2H-barium nickelate (P6<sub>3</sub>/mmc, no. 194) by r²SCAN+U+rVV10 → energy of formation -1.89 eV per atom
SrHg3 (P4/mbm) by r²SCAN+rVV10 → energy of formation -0.44 eV per atom
MoSe<sub>2</sub> (P31m) by r²SCAN+rVV10 → energy of formation -0.60 eV per atom [experiment: MoSe2 (P63/mmc): formation enthalpy = -234.2 kJ/mol (powder, 298.15 K, fluorine-combustion calorimetry)]
Ni3P (R3) by r2SCAN → energy of formation -0.33 eV per atom [experiment: Ni3P (I-4): formation enthalpy = -50.2 kcal/mol (298 K)]
Mn2F5 (P-1) by r²SCAN+U → energy of formation -2.86 eV per atom
RhSbTe (Pmn2<sub>1</sub>) by r2SCAN → energy of formation -0.56 eV per atom
Tl2Se3Cl2 (P2) by r²SCAN+rVV10 → energy of formation -0.65 eV per atom
α-GeTe (R3m), no spin by r²SCAN+rVV10 → energy of formation -0.04 eV per atom [experiment: GeTe (R3m): formation enthalpy = -7.8 kcal/mol (298 K)]
GaAl (I4/mmm) by r2SCAN → energy of formation 0.05 eV per atom
ScHfOsIr (F-43m) by r2SCAN → energy of formation -0.91 eV per atom
Pb<sub>2</sub>LuSbO<sub>6</sub> (P2<sub>1</sub>/c) by r2SCAN → energy of formation -2.06 eV per atom
TiGe (Pnma), no spin by r²SCAN+rVV10 → energy of formation -0.66 eV per atom
Li<sub>3</sub>CuS<sub>2</sub> (P-4m2) by HSE06 → energy of formation -1.17 eV per atom
CaMg2As2 (P-3m1) by r2SCAN → energy of formation -1.14 eV per atom
AlVO<sub>4</sub> (C2/m) by r²SCAN+rVV10 → energy of formation -2.89 eV per atom
InGa<sub>2</sub>Se<sub>3</sub> (Cm) by r²SCAN+rVV10 → energy of formation -0.66 eV per atom
La<sub>2</sub>NBrCl<sub>2</sub> (C2/m) by r2SCAN → energy of formation -2.45 eV per atom
claudetite (As<sub>2</sub>O<sub>3</sub>) (P2<sub>1</sub>/c) by r²SCAN+D4 → energy of formation -1.29 eV per atom [experiment: formation enthalpy = -312.8 kcal/mol for As4O6 (monoclinic, 298 K)]
KCd<sub>2</sub>AlO<sub>4</sub> (I-42m) by r2SCAN → energy of formation -1.96 eV per atom
CsIr<sub>2</sub>As<sub>2</sub> (I4/mmm) by r²SCAN+rVV10 → energy of formation -0.55 eV per atom
V3MoP4 (P-6m2) by r2SCAN → energy of formation -0.84 eV per atom
SrGa4As4 (P-3m1) by r2SCAN → energy of formation -0.60 eV per atom
ZrGe (Fm-3m) by PBEsol → energy of formation -0.81 eV per atom
LuAgSe<sub>2</sub> (I4<sub>1</sub>md) by r²SCAN+rVV10 → energy of formation -1.32 eV per atom
SrPd2Si2 (I4/mmm) by PBEsol → energy of formation -0.80 eV per atom
Ge<sub>2</sub>As<sub>2</sub>SeCl<sub>4</sub> (Imm2) by r²SCAN+D4 → energy of formation -0.64 eV per atom
ThPt<sub>2</sub> (P6/mmm) by PBE → energy of formation -0.99 eV per atom
Li<sub>2</sub>Nb<sub>4</sub>O<sub>11</sub> (R3c) by r2SCAN → energy of formation -2.80 eV per atom
ZrBr2 (Pmn21) by r²SCAN+rVV10 → energy of formation -1.50 eV per atom [experiment: ZrBr2 (phase not stated): formation enthalpy = -418 kJ/mol]
BaPtP (P6<sub>3</sub>/mmc) by r2SCAN → energy of formation -1.18 eV per atom
Pd<sub>2</sub>CuH<sub>3</sub> (Immm) by r2SCAN → energy of formation -0.02 eV per atom
HfCo<sub>2</sub>Ge<sub>2</sub> (I4/mmm) by r2SCAN → energy of formation -0.33 eV per atom